Calculated properties

Experiment gives unstrained BN (hexagonal, AA' stacking, P63/mmc) a highest zone-centre phonon of 1367 cm⁻¹ (infrared spectroscopy). BN (boron nitride) in No. 187 (-0.5% axial strain in the [11$\bar{2}$0] direction) was studied in GFN1-xTB (tight binding) (remark: without LO-TO splitting), where its highest phonon wavenumber at q = 0 (without LO–TO splitting) equals 1269 1/cm.